Simulation summary

At the LDA level, GaAl$_2$N$_3$ (Immm) (+1.5% biaxial strain in the (010) plane, other dimensions held) shows a theoretical minimum direct band gap of 2.438 eV. Measurements on GaAl2N3 (alloy, P63mc) find a band gap of 4.87 eV (film, optical transmittance and reflectance).
At the HSE06 level, Na4Sn2Se3STe2 (P1) shows a theoretical minimum direct band gap of 2.487 eV.
At the HSE06 level, BeZn3S3Te (P3m1) shows a theoretical minimum direct band gap of 1.294 eV and a hole effective mass m$_h$* harmonically averaged over directions of 0.311 m₀.
According to HSE06+D3(BJ), CuAgAl$_2$C$_2$O$_2$Cl$_8$ (P1) (-1.5% uniaxial strain along [010]) has a theoretical minimum direct band gap of 5.480 eV.
According to HSE06, Cu$_2$CaGeS$_2$Te$_2$ (Fmm2) has a theoretical minimum direct band gap of 2.010 eV and a hole effective mass m$_h$* harmonically averaged over directions of 0.494 m₀.
According to r2SCAN, Sc$_2$S$_2$Te (Immm) has a theoretical minimum direct band gap of 1.581 eV.
According to MN12-SX, HfPt$_2$Se$_5$Te (Cm) has a theoretical minimum direct band gap of 1.429 eV.
At the HSE06 level, CaMgSF$_2$ (P4mm) (on the lattice of SrMgSF2) shows a theoretical minimum direct band gap of 4.370 eV.
At the DD-r2SCANH+SOC level, FrLaO$_2$ (P6$_3$/mmc) shows a theoretical minimum direct band gap of 5.045 eV.
According to PBEsol, Cd$_2$BeSeTe$_2$ (Imm2) has a theoretical minimum direct band gap of 0.858 eV.
At the HISS+SOC level, MgZn3Te4 (P-43m) shows a theoretical minimum direct band gap of 2.363 eV. Experiment gives MgZn3Te4 (alloy, F-43m) a band gap of 2.4 eV (UV-vis-NIR transmittance).
At the PBEsol level, In$_5$Al$_2$P$_4$As$_3$ (R3m) (+2.4% biaxial strain in the (0001) plane) shows a theoretical minimum direct band gap of 0.400 eV.
At the HSE06 level, Rb2YScSe4 (P2/m) (+2.4% uniaxial strain along [001], other dimensions held) shows a theoretical minimum direct band gap of 2.543 eV.
According to HSE06, CdAl$_4$As$_4$S (R3m) (+1.5% biaxial strain in the (0001) plane, other dimensions held) has a theoretical minimum direct band gap of 2.277 eV.
At the PBEsol level, tetragonal WO$_3$ (P4/ncc) (+1.5% uniaxial strain along [110]) shows a theoretical minimum direct band gap of 0.670 eV. Measurements on unstrained WO3 (P21/c) find a smallest direct gap of 3.5 eV (direct optical gap, photoelectrochemical).
According to r2SCAN+D3(BJ), BiIn$_2$SbTe$_6$ (Pm) (+3% biaxial strain in the (001) plane, other dimensions held) has a theoretical minimum direct band gap of 0.620 eV.
At the HSE06 level, Ga$_2$AlN$_2$P (Imm2) (+2.4% biaxial strain in the (001) plane) shows a theoretical minimum direct band gap of 1.358 eV.
At the HISS level, CsMg$_4$PAs$_2$ (P4/mmm) shows a theoretical minimum direct band gap of 2.247 eV, a hole effective mass m$_h$* harmonically averaged over directions of 0.968 m₀, a G$_{VRH}$ of 20.44 GPa, a VRH Young's modulus of 50.11 GPa, an elastic stiffness constant C$_{11}$ of 88.85 GPa and an elastic stiffness constant C$_{12}$ of 14.42 GPa.
At the HSE06 level, Ba$_2$SeH$_2$ (I4/mmm) (-1% biaxial strain in the (100) plane) shows a theoretical minimum direct band gap of 2.943 eV, a strain energy of 1.277 meV/atom and a half-trace of the in-plane stress tensor (compression negative) of -0.860 GPa.
At the HSE06 level, RbKAuAs (Amm2) shows a theoretical minimum direct band gap of 1.520 eV.
According to r2SCAN, SnSi3 (Cm) (+3% biaxial strain in the (001) plane) has a theoretical minimum direct band gap of 0.727 eV.
According to DSH, MgZn$_3$Se$_4$ (Pm) (on the lattice of MgZn3S4) has a theoretical minimum direct band gap of 3.998 eV.
At the DD-r2SCANH level, Cd$_3$TeS$_2$ (C2) shows a theoretical minimum direct band gap of 1.638 eV.
At the HSE06+D3(BJ) level, HfSn$_2$S$_5$Se (Cm) shows a theoretical minimum direct band gap of 1.673 eV.
According to r2SCAN, SrSbNO$_2$ (Ima2) has a theoretical minimum direct band gap of 0.968 eV.
At the DD-RSH-CAM level, delafossite CuAlO2 (R-3m) (-0.8% uniaxial strain along [11-20]) shows a theoretical minimum direct band gap of 5.280 eV.
At the M05 level, Ca$_2$Bi$_2$O$_7$ (C2/m) (on the lattice of Ca2V2O7) shows a theoretical minimum direct band gap of 3.343 eV.
According to HSE06, TeSe$_3$O (P1) has a theoretical minimum direct band gap of 2.307 eV.
At the HSE06 level, InGaAsP (P-4m2) shows a theoretical minimum direct band gap of 1.161 eV.
According to TM, Ga$_2$AlIn$_2$As$_5$ (R3m) has a theoretical minimum direct band gap of 0.334 eV.
At the B3LYP level, CdSc$_2$O$_4$ (P-42m) (on the lattice of CdGa2O4) shows a theoretical minimum direct band gap of 4.896 eV.
According to revPBE0, Hf$_2$SnTiO$_8$ (Cmm2) has a theoretical minimum direct band gap of 4.880 eV.